DFT results

With DFT-r2SCAN, we obtain for the (10-10) surface of CaLaAl (P63/mmc) a work function φ of 2.4 eV.

With DFT-r2SCAN, we obtain for C14 TaV2 a crystal density of 10.51 g cm⁻³, a ΔE vs. competing phases of -70 meV/atom, a cohesive energy of 5.87 eV per atom and a DOS at the Fermi level of 0.74 per eV per atom.

With DFT-HSE06, we obtain for wurtzite gallium antimonide (P63mc) a calculated energy gap of 0.7 eV. Experiment gives GaSb (P63mc) a band gap of 0.84 eV (nanostructure, monochromated valence EELS onset).

With DFT-HSE06, we obtain for orthorhombic diuranium pentoxide (U2O5) (Pbam) a calculated smallest direct band-gap energy E_g,dir of 2.96 eV.